Computed values

1. CeGe2Ti (No. 57): DFT (r2SCAN) V/N 21.0 Å³ per atom
2. lanthanum trifluoride (No. 225): DFT (r2SCAN) V/N 12.3 Å³ per atom; vs experiment: LaF3 (P-3c1): volume = 13.74 Å³/atom (diffraction)
3. N5Sc4Ti (No. 139): DFT (r2SCAN) V/N 10.9 Å³ per atom
4. ZrNO4 (P-1): r²SCAN+rVV10 ρ 3.89 g/cm³, energy above the convex hull of competing phases 58 meV/atom, cohesive energy (E_coh) 5.66 eV atom⁻¹